In experiments on TaC (Fm-3m), the volume is 11.04 Å³/atom (diffraction). At the DFT-r2SCAN level, cubic TaC shows a volume of 11.1 Å3/atom.
At the PBE0 level, Cl4 Cs2 Se1 Zr1 (#99) shows a volume of 37.5 Å3/atom.
According to r2SCAN+D4, Sc2CF2 (P-3m1) has a volume of 12.3 Å3/atom.
As measured, CsPbF3 (Pm-3m) has a volume of 22.12 Å³/atom (diffraction). According to r2SCAN+rVV10, cubic CsPbF3 has a volume of 22.1 Å3/atom.
According to r2SCAN+rVV10, Sn3TeSe5 (P31m) has a volume of 27.5 Å3/atom.
According to DFT-r2SCAN, Mg1 Mo1 Pt1 (#216) has a volume of 18.4 Å3/atom.
In the lab, Na2 Nb4 O11 (C2/c) shows a volume of 12.01 Å³/atom (diffraction). According to DFT-r2SCAN, Na2 Nb4 O11 (#1) has a volume of 12.8 Å3/atom.
As measured, NaLaMgWO6 (C2/m) has a volume of 12.05 Å³/atom (diffraction). At the DFT-r2SCAN level, double perovskite NaLaMgWO6 (#4) shows a volume of 12.0 Å3/atom.
According to r2SCAN+rVV10, KBa2AgO4 (P4/mmm) has a volume of 17.5 Å3/atom.
At the r2SCAN+U level, Ac2CoFeO6 (Fm-3m) shows a volume of 12.0 Å3/atom.
At the DFT-HSE06 level, N3 Y1 Zn3 (#194) shows a volume of 12.3 Å3/atom.
When Ba(OCN)I (Pnma) is measured, the volume is 23.53 Å³/atom (298 K, diffraction). According to r2SCAN+rVV10, Ba(OCN)I (Pnma) has a volume of 23.2 Å3/atom.
Experiment gives Ag1 As1 K2 (C2221) a volume of 29.86 Å³/atom (diffraction). At the vdW-DF3-opt2 level, Ag1 As1 K2 (#63) shows a volume of 29.1 Å3/atom.
According to r2SCAN+rVV10, F2 O1 (#41) (no spin) has a volume of 13.9 Å3/atom.
According to DFT-r2SCAN, N5 Nb2 Ta1 (#36) has a volume of 12.8 Å3/atom.
At the r2SCAN+rVV10 level, Cs1 F1 I2 (#123) shows a volume of 37.1 Å3/atom.
According to DFT-r2SCAN, Cu3 Rh1 Yb2 (#166) has a volume of 16.3 Å3/atom.
When YC2 (I4/mmm) is measured, the volume is 13.95 Å³/atom (diffraction). According to DFT-r2SCAN, tetragonal YC2 (I4/mmm) has a volume of 13.9 Å3/atom.
At the DFT-r2SCAN level, H4 Ti1 V1 (#123) shows a volume of 6.9 Å3/atom.
In the lab, Fe3Ge (P63/mmc) shows a volume of 12.21 Å³/atom (diffraction). At the DFT-PBE level, Fe3Ge (Pm-3m) shows a volume of 12.0 Å3/atom.
According to r2SCAN+rVV10, WOBr4 (I4) has a volume of 26.2 Å3/atom.
According to DFT-r2SCAN, Al1 Ga2 Ti1 (#139) has a volume of 15.3 Å3/atom.
At the DFT-r2SCAN level, S1 Se1 Y1 (#129) shows a volume of 21.4 Å3/atom.
At the r2SCAN+rVV10 level, Ba2 O5 Pd1 Ti1 (#123) shows a volume of 14.0 Å3/atom.